DFT results

Formula; Space group; Functional; Remark; Result; experiment
NaMg2AlS4; I-42m; r2SCAN+D3(BJ); without LO-TO splitting; highest-frequency Γ mode without LO–TO splitting 450 cm^-1; -
ordered Ga0.25Al0.75N; Pmn2_1; r2SCAN+D3(BJ)-ATM; -; computed E_gap 4.2 eV; Ga0.25Al0.75N (alloy, wurtzite, P63mc): band gap = 5.25 eV (film, 300 K, deep-UV photoluminescence)